Relaxed structures from a DFT study of Hf on Zn's site in ZnS (F-43m)

They can include metastable forms and reference structures, such as a clean host or a free molecule. Learned potentials proposed many of the starting structures, and made any amorphous part.

A periodic cell (HfS27Zn26, charge +2), relaxed in r2SCAN with forces of up to 0.12 eV/Å left:
54
Lattice="-8.0852 0 8.0852 0 8.0852 8.0852 -8.0852 8.0852 0" pbc="T T T"
Zn -2.756 2.765 0.072
Zn -5.317 5.329 0.058
Zn -5.386 2.707 2.7
Zn -2.702 5.393 2.702
Zn -2.765 0.078 2.766
Zn -0.069 2.766 2.756
Zn -8.022 5.321 2.771
Zn -5.33 8.04 2.754
S -4.042 4.043 4.043
S -6.736 6.743 4.052
S -9.425 9.433 4.057
Zn -5.317 0.081 5.315
Zn -8.022 2.756 5.337
Zn -0.062 5.329 5.318
Zn -2.755 8.035 5.331
Zn -2.699 2.707 5.386
Zn -10.765 5.411 5.406
Zn -5.383 5.392 5.383
Zn -8.084 8.089 5.41
Zn -5.407 10.772 5.406
S -6.741 4.058 6.739
S -9.43 6.741 6.741
S -4.052 6.743 6.738
S -12.113 9.432 6.742
S -6.74 9.431 6.74
S -9.427 12.12 6.741
Zn -5.328 2.767 8.013
Zn -2.767 5.328 8.022
Zn -8.085 5.417 8.084
Zn -10.761 8.091 8.085
Zn -5.411 8.089 8.084
Zn -8.085 10.766 8.084
Hf -8.077 16.102 8.093
S -9.43 4.059 9.431
S -12.118 6.743 9.433
S -6.741 6.741 9.432
S -9.429 9.431 9.429
S -4.057 9.432 9.428
S -14.801 9.469 9.449
S -12.13 12.12 9.449
S -6.739 12.12 9.428
S -9.501 14.77 9.496
Zn -5.406 5.41 10.764
Zn -8.086 8.091 10.76
Zn -10.764 10.769 10.764
S -9.432 6.743 12.119
S -6.744 9.432 12.115
S -12.127 9.453 12.13
S -14.808 12.122 12.125
S -9.45 12.117 12.136
S -12.127 14.807 12.127
S -9.443 9.452 14.819
S -12.121 12.119 14.808
S -14.756 14.774 14.757

A periodic cell (HfS27Zn26, atomic moments summing to 1.2 μB), relaxed in r2SCAN with forces of up to 0.24 eV/Å left:
54
Lattice="-8.0852 0 8.0852 0 8.0852 8.0852 -8.0852 8.0852 0" pbc="T T T"
Zn -2.741 2.744 0.009
Zn -5.386 2.687 2.699
Zn -0.006 2.741 2.742
S -4.042 4.037 4.044
S -6.733 6.73 4.035
S -9.431 9.426 4.04
Zn -8.075 2.744 5.343
Zn -2.698 2.688 5.387
Zn -10.778 5.4 5.391
Zn -5.388 5.395 5.39
Zn -8.084 8.085 5.385
Zn -2.729 8.087 5.356
Zn -5.396 10.781 5.396
Zn -8.088 13.447 5.377
S -6.731 4.041 6.736
S -9.431 6.735 6.741
S -4.033 6.732 6.736
S -12.131 9.426 6.738
S -6.736 9.421 6.738
S -9.434 12.11 6.736
Hf -8.086 0.02 8.084
Zn -5.343 2.74 8.08
Zn -8.085 5.392 8.085
Zn -10.787 8.086 8.087
Zn -5.384 8.086 8.084
Zn -8.084 10.779 8.085
Zn -10.792 13.448 8.082
Zn -5.377 13.447 8.089
S -9.434 4.043 9.438
S -12.134 6.73 9.437
S -6.737 6.735 9.432
S -9.431 9.422 9.434
S -4.036 9.426 9.434
S -12.116 12.135 9.448
S -6.733 12.11 9.438
S -14.738 9.538 9.518
S -9.496 14.744 9.499
Zn -10.78 5.395 10.782
Zn -5.392 5.399 10.779
Zn -13.446 8.087 10.809
Zn -8.085 8.086 10.786
Zn -10.776 10.78 10.773
Zn -8.08 13.446 10.795
Zn -10.799 16.158 10.801
S -9.434 6.732 12.137
S -6.736 9.427 12.134
S -12.13 9.454 12.127
S -14.806 12.134 12.14
S -9.45 12.133 12.117
S -12.127 14.813 12.129
Zn -13.455 16.159 13.456
S -9.521 9.541 14.734
S -12.137 12.136 14.807
S -14.757 14.745 14.759

A periodic cell (HfS27Zn26, charge +1, atomic moments summing to 0.6 μB), relaxed in r2SCAN with forces of up to 0.10 eV/Å left:
54
Lattice="-8.0852 0 8.0852 0 8.0852 8.0852 -8.0852 8.0852 0" pbc="T T T"
Zn -2.736 2.737 0.039
Zn -5.329 5.337 0.034
Zn -2.737 0.031 2.733
Zn -5.394 2.702 2.704
Zn -0.037 2.741 2.736
Zn -8.059 5.36 2.727
Zn -2.693 5.392 2.704
Zn -5.34 8.059 2.74
S -4.043 4.042 4.044
S -6.741 6.74 4.04
S -9.428 9.428 4.041
Zn -2.744 8.057 5.348
Zn -5.348 0.03 5.352
Zn -8.049 2.741 5.35
Zn -2.692 2.702 5.382
Zn -10.771 5.406 5.394
Zn -5.393 5.392 5.382
Zn -0.028 5.358 5.358
Zn -8.085 8.092 5.396
Zn -5.399 10.78 5.402
S -6.739 4.049 6.737
S -9.43 6.739 6.737
S -4.056 6.736 6.734
S -12.116 9.435 6.734
S -6.739 9.432 6.738
S -9.43 12.124 6.739
Zn -5.35 2.739 8.05
Zn -2.752 5.342 8.053
Zn -8.085 5.406 8.085
Zn -10.771 8.093 8.082
Zn -5.4 8.092 8.087
Zn -8.085 10.779 8.085
Hf -8.077 16.146 8.088
S -9.43 4.05 9.435
S -12.113 6.736 9.438
S -6.739 6.739 9.434
S -9.43 9.432 9.432
S -4.055 9.434 9.439
S -12.136 12.121 9.446
S -6.74 12.124 9.434
S -14.763 9.482 9.479
S -9.519 14.764 9.468
Zn -5.399 5.405 10.774
Zn -8.085 8.092 10.772
Zn -10.771 10.78 10.768
S -9.427 6.74 12.132
S -6.741 9.428 12.131
S -12.125 9.455 12.129
S -14.814 12.127 12.131
S -9.441 12.127 12.126
S -12.127 14.817 12.128
S -9.489 9.479 14.784
S -12.114 12.119 14.809
S -14.734 14.757 14.787

A periodic cell (HfS27Zn26, charge -2), relaxed in r2SCAN with forces of up to 0.23 eV/Å left:
54
Lattice="-8.0852 0 8.0852 0 8.0852 8.0852 -8.0852 8.0852 0" pbc="T T T"
Zn -2.204 1.999 0.647
Zn -0.025 2.635 2.657
S -4.081 4.065 4.04
S -6.767 6.744 4.035
S -9.486 9.427 4.08
Zn -7.987 2.846 5.166
Zn -2.726 2.738 5.399
Zn -5.455 5.397 5.39
Zn -8.115 8.084 5.4
Zn -2.544 7.881 5.548
S -6.76 4.016 6.73
S -9.466 6.7 6.73
S -12.143 9.432 6.734
S -9.435 12.15 6.703
S -4.245 6.712 6.769
S -6.782 9.424 6.76
Zn -2.027 6.209 7.399
Zn -8.136 5.352 8.084
Zn -10.788 8.084 8.081
Zn -5.488 8.06 8.132
Zn -13.426 10.842 8.14
Zn -8.134 10.806 8.073
S -12.163 6.73 9.403
S -14.803 9.4 9.376
S -9.462 9.441 9.432
S -12.083 12.142 9.407
S -6.772 12.124 9.429
S -9.451 4.064 9.487
S -6.785 6.659 9.458
S -4.211 9.324 9.591
S -9.478 14.867 9.586
Zn -10.814 5.409 10.745
Zn -8.115 8.072 10.73
Zn -8.108 13.512 10.733
Zn -13.472 8.098 10.787
Zn -10.899 10.771 10.792
Zn -5.444 10.808 10.795
Zn -13.46 13.359 10.751
Zn -10.877 16.091 10.906
S -9.397 6.671 12.044
S -9.473 12.194 12.027
S -6.742 9.391 12.104
S -14.786 12.008 12.125
S -12.094 9.309 12.171
S -12.2 14.716 12.212
Zn -16.118 13.423 13.407
Zn -13.384 10.738 13.521
Zn -13.484 16.138 13.498
Zn -10.851 13.349 13.551
S -9.616 9.851 14.385
S -14.824 14.78 14.838
S -12.093 12.008 14.937
Hf -8.517 8.376 15.85
Zn -13.449 13.4 16.113

A periodic cell (HfS27Zn26, charge -2, atomic moments summing to 1.1 μB), relaxed in r2SCAN with forces of up to 0.16 eV/Å left:
54
Lattice="-8.0852 0 8.0852 0 8.0852 8.0852 -8.0852 8.0852 0" pbc="T T T"
Zn -2.76 2.715 0.133
Zn -2.731 5.392 2.672
Zn -8.067 10.711 2.716
S -4.075 4.027 4.034
S -6.758 6.725 4.037
S -9.474 9.42 4.082
Zn -7.997 2.772 5.298
Zn -2.736 2.701 5.415
Zn -5.465 5.357 5.383
Zn -8.094 8.075 5.395
Zn -5.324 10.687 5.38
Zn -2.443 7.769 5.672
S -9.446 6.706 6.75
S -9.42 12.091 6.693
S -6.744 4 6.77
S -4.267 6.635 6.788
S -12.154 9.411 6.751
S -6.766 9.422 6.761
Zn -2.039 6.123 7.443
Zn -8.093 5.367 8.099
Zn -5.449 8.049 8.101
Zn -10.796 8.079 8.094
Zn -8.129 10.789 8.088
Zn -5.432 13.481 8.061
Zn -13.442 10.792 8.193
S -12.169 6.727 9.425
S -14.845 9.401 9.424
S -9.452 9.419 9.441
S -12.067 12.113 9.424
S -6.755 12.109 9.437
S -9.43 4.024 9.484
S -6.753 6.688 9.466
S -4.087 9.378 9.474
S -9.439 14.823 9.583
Zn -13.423 13.375 10.735
Zn -13.475 8.127 10.814
Zn -8.101 8.068 10.752
Zn -10.892 10.743 10.815
Zn -5.416 10.755 10.781
Zn -8.103 13.466 10.78
Zn -10.811 16.124 10.84
S -9.385 6.645 12.025
S -6.734 9.39 12.12
S -14.763 12.037 12.118
S -9.45 12.13 12.084
S -12.057 9.282 12.21
S -12.164 14.777 12.159
Zn -16.12 13.41 13.423
Zn -10.791 13.428 13.481
Zn -13.488 16.125 13.514
S -9.708 9.859 14.531
S -14.838 14.778 14.802
S -12.168 12.117 14.853
Hf -8.489 8.293 15.834

A periodic cell (HfS27Zn26, charge -1, atomic moments summing to 0.6 μB), relaxed in r2SCAN with forces of up to 0.26 eV/Å left:
54
Lattice="-8.0852 0 8.0852 0 8.0852 8.0852 -8.0852 8.0852 0" pbc="T T T"
Zn -2.827 2.808 0.06
Zn -8.087 5.365 2.743
Zn -2.728 5.393 2.679
Zn -8.095 10.737 2.718
Zn -2.756 0.012 2.761
Zn -5.367 8.086 2.777
S -4.072 4.029 4.035
S -6.751 6.715 4.071
S -9.472 9.429 4.082
Zn -8.02 2.814 5.29
Zn -2.745 2.7 5.416
Zn -5.44 5.351 5.405
Zn -8.101 8.077 5.404
Zn -5.358 10.67 5.365
Zn -2.497 7.826 5.685
S -9.42 12.078 6.686
S -6.745 3.999 6.774
S -4.238 6.638 6.807
S -9.448 6.709 6.751
S -12.164 9.413 6.751
S -6.769 9.42 6.764
Zn -2.011 6.105 7.42
Hf -0.264 8.075 7.868
Zn -8.094 5.371 8.096
Zn -10.795 8.085 8.085
Zn -5.452 8.052 8.1
Zn -8.137 10.78 8.087
Zn -5.439 13.492 8.085
Zn -13.453 10.79 8.179
S -12.167 6.732 9.426
S -9.464 9.422 9.44
S -4.073 9.418 9.431
S -12.076 12.095 9.415
S -6.769 12.122 9.427
S -9.451 4.014 9.459
S -6.763 6.697 9.464
S -14.844 9.368 9.461
S -9.461 14.812 9.64
Zn -8.115 8.075 10.75
Zn -13.426 13.379 10.704
Zn -10.899 10.738 10.807
Zn -5.412 10.782 10.77
S -9.411 6.677 12.051
S -6.748 9.418 12.112
S -14.763 12.031 12.086
S -9.48 12.127 12.096
S -12.155 14.783 12.119
S -12.036 9.281 12.239
Zn -16.162 13.365 13.365
Zn -13.443 16.161 13.446
Zn -10.792 13.467 13.475
S -9.556 9.776 14.687
S -14.802 14.747 14.68
S -12.212 12.15 14.803

A periodic cell (HfS27Zn26, charge -1, atomic moments summing to 1.6 μB), relaxed in r2SCAN with forces of up to 0.21 eV/Å left:
54
Lattice="-8.0852 0 8.0852 0 8.0852 8.0852 -8.0852 8.0852 0" pbc="T T T"
Zn -2.734 2.737 0.086
Zn -8.089 5.407 2.681
Zn -10.73 8.041 2.709
S -4.041 4.029 4.044
S -6.726 6.725 4.047
S -9.42 9.428 4.056
Zn -7.996 2.738 5.351
Zn -10.771 5.376 5.4
Zn -5.388 5.388 5.4
Zn -13.464 8.042 5.441
Zn -2.734 7.973 5.351
Zn -8.073 8.083 5.389
Zn -10.777 10.776 5.394
Zn -8.049 13.468 5.432
S -12.115 9.428 6.75
S -6.723 9.422 6.748
S -9.425 12.104 6.745
S -6.701 4.038 6.764
S -9.419 6.729 6.751
S -4.049 6.695 6.767
Zn -8.075 5.384 8.095
Zn -10.781 8.084 8.096
Zn -5.377 8.085 8.097
Zn -13.465 10.748 8.136
Zn -8.073 10.784 8.097
Zn -10.736 13.468 8.123
S -12.123 6.725 9.443
S -6.725 6.726 9.444
S -14.816 9.416 9.441
S -9.422 9.422 9.447
S -6.723 12.116 9.448
S -9.415 14.813 9.435
S -9.407 4.038 9.468
S -4.029 9.401 9.469
S -12.111 12.117 9.454
Zn -10.772 5.387 10.782
Zn -13.484 8.095 10.771
Zn -8.073 8.085 10.792
Zn -16.121 10.75 10.792
Zn -10.771 10.781 10.811
Zn -5.387 10.757 10.783
Zn -13.456 13.474 10.798
S -9.403 6.696 12.12
S -12.142 9.412 12.112
S -6.702 9.401 12.139
S -14.799 12.118 12.144
S -9.409 12.149 12.112
S -12.111 14.814 12.146
Zn -13.443 10.78 13.485
S -9.749 9.729 14.503
S -12.144 12.151 14.848
S -14.824 14.814 14.84
Hf -8.388 8.376 15.87
Zn -13.492 13.493 16.165

A periodic cell (HfS27Zn26, charge -2), relaxed in r2SCAN with forces of up to 0.14 eV/Å left:
54
Lattice="-8.0852 0 8.0852 0 8.0852 8.0852 -8.0852 8.0852 0" pbc="T T T"
Zn -6.003 6.021 0.601
Zn -5.747 7.772 2.302
Zn -5.33 2.709 2.654
Zn -0.063 2.828 2.782
S -4.002 4.063 4.021
S -9.404 9.415 4.002
S -6.813 6.684 4.075
Zn -2.629 2.712 5.333
Zn -2.799 8.086 5.302
Zn -8.085 13.426 5.346
Zn -5.394 5.414 5.359
Zn -8.084 8.087 5.409
Zn -7.956 2.471 5.576
Zn -6.017 0.768 6.053
S -6.708 4.11 6.736
S -9.41 6.698 6.699
S -4.045 6.706 6.733
S -6.718 9.422 6.73
S -11.961 9.492 6.728
S -9.411 12.126 6.729
Zn -5.268 2.789 7.99
Zn -10.69 8.078 8.047
Zn -8.077 5.42 8.085
Zn -5.389 8.083 8.088
Hf -15.72 8.164 8.053
Zn -8.056 10.78 8.078
Zn -10.762 13.484 8.093
S -9.436 4.024 9.393
S -11.921 6.709 9.387
S -6.705 6.704 9.44
S -9.394 9.428 9.431
S -4.013 9.405 9.426
S -9.387 14.783 9.425
S -12.052 12.137 9.464
S -6.772 12.094 9.484
S -14.722 9.783 9.555
Zn -10.712 5.403 10.765
Zn -8.052 8.073 10.765
Zn -10.798 10.701 10.847
Zn -13.376 13.524 10.838
Zn -10.8 16.085 10.786
Zn -8.187 13.343 10.886
S -12.246 9.3 12.012
S -6.671 9.431 11.992
S -9.405 6.742 12.14
S -14.775 12.123 12.129
S -12.073 14.825 12.16
S -9.417 11.947 12.257
Zn -13.362 10.751 13.449
Zn -10.838 13.39 13.456
S -14.643 14.614 14.586
S -12.175 12.117 14.824
S -9.563 9.315 14.888
Zn -10.873 10.821 16.113

A periodic cell (HfS27Zn26, charge -2), relaxed in r2SCAN with forces of up to 0.17 eV/Å left:
54
Lattice="-8.0852 0 8.0852 0 8.0852 8.0852 -8.0852 8.0852 0" pbc="T T T"
Zn -1.936 0.656 1.94
Zn -0.29 2.463 2.487
Zn -5.391 2.679 2.747
Zn -5.231 7.984 2.877
S -6.782 6.733 4.016
S -4.046 4.059 4.063
S -9.522 9.389 4.189
Zn -5.406 5.45 5.363
Zn -8.12 8.075 5.414
Zn -2.703 8.096 5.419
Zn -10.818 10.769 5.431
Zn -8.095 13.418 5.352
Zn -7.413 2.013 6.166
S -6.758 4.231 6.706
S -9.504 6.718 6.701
S -4.05 6.73 6.739
S -12.117 9.352 6.698
S -6.741 9.417 6.733
S -9.443 12.094 6.735
Zn -5.513 2.615 7.869
Zn -2.899 10.931 8.032
Zn -2.746 5.33 8.072
Zn -8.136 5.472 8.068
Zn -10.78 8.084 8.08
Zn -5.387 8.088 8.102
Zn -8.096 10.76 8.093
Zn -5.473 13.464 8.08
Hf -7.909 0.421 8.272
S -12.187 12.066 9.349
S -9.352 14.67 9.288
S -9.522 4.133 9.371
S -12.154 6.712 9.432
S -6.77 6.753 9.432
S -9.459 9.423 9.443
S -4.082 9.475 9.419
S -6.74 12.083 9.46
S -14.441 9.575 9.744
Zn -10.782 5.415 10.796
Zn -8.083 8.117 10.797
Zn -10.774 10.892 10.783
Zn -13.498 13.426 10.772
Zn -8.18 13.384 10.819
S -14.972 12.066 12.01
S -12.111 14.781 11.97
S -9.446 6.755 12.146
S -6.701 9.387 12.145
S -12.08 9.474 12.189
S -9.393 12.047 12.183
Zn -10.807 13.474 13.292
Zn -13.582 10.824 13.395
Zn -13.391 16.024 13.363
S -12.256 12.219 14.719
S -9.678 9.529 14.846
S -14.873 14.805 14.796

A periodic cell (HfS64Zn63, charge +2), relaxed in r2SCAN with forces of up to 0.16 eV/Å left:
128
Lattice="-10.7802 0 10.7802 0 10.7802 10.7802 -10.7802 10.7802 0" pbc="T T T"
Zn -5.389 5.39 0.012
Zn -2.775 2.777 0.07
Zn -8.001 8.005 0.069
Zn -5.407 2.709 2.707
Zn -8.075 5.379 2.706
Zn -2.706 5.41 2.706
Zn -5.375 8.077 2.706
Zn -2.778 0.072 2.779
Zn -0.069 2.777 2.775
Zn -10.713 8.005 2.779
Zn -8.008 10.718 2.772
S -4.041 4.043 4.042
S -6.737 6.738 4.043
S -9.433 9.436 4.058
S -12.125 12.126 4.059
Zn -5.39 0.013 5.39
Zn -8.075 2.709 5.375
Zn -2.706 2.709 5.406
Zn -10.769 5.391 5.391
Zn -5.39 5.391 5.391
Zn -0.011 5.391 5.389
Zn -13.473 8.089 5.407
Zn -8.075 8.077 5.405
Zn -2.707 8.077 5.375
Zn -10.78 10.782 5.425
Zn -5.39 10.771 5.391
Zn -8.087 13.474 5.405
S -6.739 4.042 6.74
S -9.435 6.738 6.739
S -4.043 6.738 6.738
S -12.128 9.431 6.743
S -6.738 9.434 6.738
S -14.822 12.126 6.739
S -9.43 12.129 6.743
S -12.126 14.823 6.739
Zn -8.002 0.073 8.002
Zn -10.712 2.776 8.007
Zn -0.068 8.004 8.001
Zn -2.773 10.716 8.008
Zn -5.374 2.709 8.074
Zn -13.472 5.407 8.088
Zn -8.075 5.409 8.075
Zn -2.706 5.379 8.075
Zn -16.154 8.089 8.088
Zn -10.777 8.09 8.09
Zn -5.406 8.077 8.075
Zn -13.471 10.786 8.089
Zn -8.089 10.778 8.089
Zn -10.784 13.473 8.089
Zn -5.405 13.474 8.087
Zn -8.088 16.156 8.088
S -9.435 4.057 9.435
S -12.129 6.741 9.432
S -6.738 6.738 9.436
S -14.818 9.431 9.432
S -9.433 9.432 9.434
S -4.058 9.435 9.434
S -17.502 12.126 9.436
S -12.127 12.127 9.434
S -6.742 12.128 9.431
S -14.821 14.823 9.435
S -9.431 14.817 9.432
S -12.125 17.503 9.436
Zn -8.005 2.777 10.711
Zn -2.779 8.004 10.712
Zn -10.78 5.426 10.78
Zn -5.391 5.39 10.769
Zn -13.471 8.091 10.784
Zn -8.089 8.09 10.777
Zn -16.136 10.782 10.78
Zn -10.78 10.781 10.78
Zn -5.425 10.782 10.78
Zn -13.472 13.473 10.776
Zn -8.089 13.473 10.784
Zn -10.78 16.138 10.78
Hf -10.777 21.549 10.784
S -12.125 4.058 12.127
S -14.822 6.738 12.126
S -9.431 6.741 12.13
S -17.502 9.436 12.128
S -12.127 9.432 12.128
S -6.742 9.43 12.13
S -14.818 12.129 12.13
S -9.433 12.126 12.128
S -4.059 12.126 12.126
S -17.51 14.829 12.139
S -12.129 14.816 12.13
S -6.739 14.822 12.127
S -14.832 17.507 12.139
S -9.435 17.503 12.125
S -20.181 12.166 12.159
S -12.177 20.168 12.174
Zn -8.088 5.407 13.473
Zn -10.784 8.091 13.471
Zn -5.406 8.089 13.473
Zn -13.472 10.778 13.471
Zn -8.089 10.785 13.472
Zn -16.156 13.474 13.474
Zn -10.777 13.473 13.472
Zn -13.473 16.156 13.473
S -12.125 6.739 14.823
S -14.822 9.434 14.823
S -9.432 9.431 14.819
S -17.51 12.136 14.831
S -12.13 12.128 14.819
S -6.738 12.125 14.823
S -20.202 14.829 14.831
S -14.823 14.822 14.824
S -9.434 14.822 14.822
S -17.516 17.515 14.825
S -12.139 17.508 14.833
S -14.831 20.202 14.832
Zn -10.78 10.782 16.136
Zn -8.087 8.089 16.154
Zn -13.473 13.474 16.156
Zn -16.17 16.171 16.171
S -12.127 9.435 17.503
S -14.83 12.136 17.511
S -9.435 12.126 17.503
S -17.517 14.823 17.518
S -12.137 14.829 17.511
S -20.202 17.508 17.509
S -14.824 17.515 17.517
S -17.509 20.202 17.51
S -12.158 12.161 20.185
S -14.83 14.829 20.203
S -17.508 17.507 20.203
S -20.165 20.168 20.166

A periodic cell (HfS64Zn63, atomic moments summing to 1.2 μB), relaxed in r2SCAN:
128
Lattice="-10.7802 0 10.7802 0 10.7802 10.7802 -10.7802 10.7802 0" pbc="T T T"
Zn -2.739 2.74 -0.001
Zn -5.392 5.394 0.004
Zn -5.391 2.697 2.697
Zn -8.085 5.39 2.695
Zn -2.697 5.394 2.697
Zn -5.39 8.087 2.696
S -4.043 4.042 4.044
S -6.738 6.737 4.043
S -9.432 9.432 4.041
S -12.13 12.13 4.042
Zn -5.39 0.005 5.39
Zn -8.084 2.697 5.389
Zn -2.696 2.697 5.392
Zn -10.776 5.394 5.388
Zn -5.39 5.392 5.39
Zn -0.004 5.394 5.392
Zn -13.477 8.087 5.395
Zn -8.085 8.087 5.391
Zn -2.696 8.086 5.39
Zn -10.781 10.783 5.388
Zn -5.39 10.779 5.39
Zn -8.085 13.479 5.397
S -6.737 4.042 6.738
S -9.431 6.737 6.737
S -4.042 6.737 6.738
S -12.127 9.433 6.738
S -6.736 9.432 6.737
S -14.823 12.128 6.737
S -9.433 12.126 6.737
S -12.127 14.822 6.737
Zn -10.781 2.741 8.041
Zn -5.388 2.697 8.084
Zn -13.477 5.4 8.084
Zn -8.083 5.394 8.084
Zn -2.695 5.39 8.085
Zn -16.166 8.087 8.084
Zn -10.779 8.087 8.084
Zn -5.39 8.086 8.085
Zn -13.476 10.783 8.084
Zn -8.084 10.781 8.085
Zn -10.78 13.477 8.085
Zn -5.397 13.479 8.085
Zn -8.085 16.167 8.085
S -9.43 4.045 9.431
S -12.127 6.738 9.434
S -6.736 6.737 9.432
S -14.823 9.433 9.434
S -9.432 9.432 9.433
S -4.041 9.432 9.433
S -17.518 12.13 9.431
S -12.127 12.126 9.433
S -6.736 12.126 9.434
S -14.823 14.822 9.433
S -9.433 14.822 9.434
S -12.129 17.518 9.432
Hf -10.781 0.023 10.78
Zn -8.041 2.74 10.782
Zn -10.78 5.392 10.78
Zn -5.388 5.394 10.777
Zn -13.476 8.087 10.781
Zn -8.084 8.087 10.78
Zn -16.172 10.783 10.779
Zn -10.78 10.782 10.78
Zn -5.388 10.783 10.781
Zn -13.475 13.477 10.78
Zn -8.085 13.477 10.781
Zn -10.78 16.173 10.78
Zn -13.507 18.832 10.787
S -12.129 4.045 12.13
S -14.824 6.737 12.129
S -9.433 6.738 12.128
S -17.519 9.432 12.129
S -12.128 9.432 12.129
S -6.737 9.433 12.127
S -14.823 12.126 12.127
S -9.432 12.126 12.129
S -4.041 12.129 12.131
S -17.496 14.846 12.139
S -12.126 14.822 12.127
S -6.736 14.822 12.128
S -14.84 17.501 12.139
S -9.431 17.518 12.129
S -20.13 12.218 12.21
S -12.195 20.145 12.196
Zn -10.779 2.74 13.519
Zn -8.083 5.4 13.477
Zn -10.781 8.087 13.477
Zn -5.395 8.087 13.477
Zn -18.828 10.787 13.513
Zn -13.476 10.781 13.476
Zn -8.084 10.783 13.477
Zn -16.164 13.479 13.475
Zn -10.78 13.477 13.475
Zn -13.476 16.167 13.475
Zn -10.786 18.831 13.508
Zn -13.509 21.553 13.51
S -12.129 6.737 14.824
S -14.824 9.432 14.824
S -9.433 9.433 14.823
S -17.5 12.142 14.841
S -12.126 12.126 14.824
S -6.736 12.128 14.824
S -20.202 14.845 14.844
S -14.823 14.824 14.823
S -9.432 14.822 14.824
S -17.516 17.519 14.824
S -12.139 17.501 14.84
S -14.841 20.205 14.842
Zn -8.084 8.087 16.166
Zn -10.779 10.783 16.172
Zn -13.476 13.479 16.163
Zn -16.17 16.173 16.17
S -12.128 9.432 17.519
S -14.841 12.142 17.5
S -9.43 12.129 17.519
S -17.517 14.824 17.518
S -12.139 14.845 17.497
S -20.202 17.501 17.501
S -14.823 17.518 17.517
S -17.499 20.205 17.5
Zn -13.515 10.785 18.826
Zn -21.554 18.831 18.833
Zn -18.831 21.553 18.832
S -12.213 12.219 20.128
S -20.145 20.145 20.146
S -14.844 14.845 20.202
S -17.5 17.501 20.202
Zn -18.833 18.832 21.555

A periodic cell (HfS64Zn63, charge +1, atomic moments summing to 0.7 μB), relaxed in r2SCAN:
128
Lattice="-10.7802 0 10.7802 0 10.7802 10.7802 -10.7802 10.7802 0" pbc="T T T"
Zn -2.767 2.764 0.037
Zn -5.39 5.391 0.014
Zn -8.01 8.016 0.035
Zn -2.75 0.02 2.74
Zn -5.402 2.701 2.705
Zn -0.027 2.744 2.74
Zn -8.08 5.38 2.704
Zn -2.699 5.401 2.707
Zn -10.758 8.035 2.739
Zn -5.377 8.08 2.706
Zn -8.032 10.761 2.74
S -4.042 4.039 4.043
S -6.738 6.736 4.042
S -9.439 9.438 4.033
S -12.123 12.117 4.035
Zn -5.39 0.008 5.39
Zn -8.083 2.697 5.389
Zn -2.698 2.697 5.392
Zn -10.773 5.389 5.39
Zn -5.39 5.39 5.39
Zn -0.007 5.388 5.39
Zn -13.474 8.088 5.396
Zn -8.084 8.082 5.389
Zn -2.696 8.082 5.391
Zn -10.78 10.78 5.406
Zn -5.39 10.77 5.39
Zn -8.086 13.473 5.397
S -6.738 4.039 6.738
S -9.434 6.74 6.733
S -4.042 6.736 6.739
S -12.128 9.43 6.739
S -6.745 9.431 6.734
S -14.818 12.125 6.734
S -9.433 12.126 6.738
S -12.128 14.816 6.736
Zn -8.03 0.02 8.04
Zn -10.753 2.745 8.04
Zn -0.024 8.034 8.041
Zn -2.749 10.76 8.04
Zn -5.379 2.7 8.075
Zn -13.476 5.399 8.088
Zn -8.081 5.401 8.074
Zn -2.7 5.38 8.076
Zn -16.157 8.084 8.085
Zn -10.779 8.087 8.087
Zn -5.404 8.08 8.074
Zn -13.474 10.783 8.087
Zn -8.088 10.779 8.087
Zn -10.782 13.474 8.087
Zn -5.402 13.477 8.087
Zn -8.084 16.16 8.088
S -9.432 4.05 9.431
S -12.128 6.737 9.432
S -6.741 6.736 9.429
S -14.819 9.429 9.433
S -9.433 9.43 9.433
S -4.056 9.431 9.428
S -17.506 12.125 9.43
S -12.127 12.125 9.433
S -6.741 12.127 9.432
S -14.821 14.82 9.43
S -9.432 14.819 9.433
S -12.128 17.509 9.433
Zn -8.013 2.766 10.745
Zn -2.771 8.017 10.747
Zn -10.78 5.408 10.78
Zn -5.39 5.391 10.766
Zn -13.473 8.087 10.783
Zn -8.088 8.086 10.777
Zn -16.151 10.781 10.78
Zn -10.78 10.781 10.78
Zn -5.41 10.78 10.78
Zn -13.473 13.474 10.777
Zn -8.088 13.474 10.783
Zn -10.78 16.153 10.78
Hf -10.778 21.552 10.78
S -12.127 4.05 12.13
S -14.819 6.736 12.132
S -9.432 6.737 12.129
S -17.505 9.432 12.133
S -12.127 9.431 12.128
S -6.742 9.429 12.129
S -14.819 12.127 12.129
S -9.433 12.125 12.128
S -4.055 12.125 12.131
S -17.496 14.841 12.136
S -12.128 14.818 12.128
S -6.74 14.819 12.131
S -14.845 17.496 12.139
S -9.433 17.509 12.129
S -20.137 12.197 12.15
S -12.209 20.141 12.152
Zn -8.084 5.399 13.473
Zn -10.782 8.087 13.474
Zn -5.404 8.084 13.475
Zn -13.472 10.778 13.473
Zn -8.087 10.783 13.474
Zn -16.158 13.477 13.473
Zn -10.778 13.473 13.473
Zn -13.477 16.16 13.473
S -12.126 6.739 14.828
S -14.815 9.43 14.827
S -9.432 9.43 14.823
S -17.504 12.135 14.831
S -12.127 12.126 14.823
S -6.742 12.125 14.827
S -20.205 14.828 14.828
S -14.821 14.82 14.827
S -9.433 14.816 14.826
S -17.521 17.515 14.827
S -12.135 17.506 14.829
S -14.836 20.203 14.831
Zn -8.087 8.088 16.165
Zn -10.78 10.78 16.155
Zn -13.474 13.473 16.164
Zn -16.171 16.171 16.17
S -12.121 9.438 17.528
S -14.836 12.135 17.51
S -9.437 12.117 17.526
S -17.519 14.82 17.515
S -12.135 14.827 17.513
S -20.205 17.506 17.513
S -14.819 17.515 17.514
S -17.505 20.203 17.51
S -12.203 12.196 20.191
S -14.844 14.84 20.205
S -17.496 17.496 20.203
S -20.131 20.139 20.188
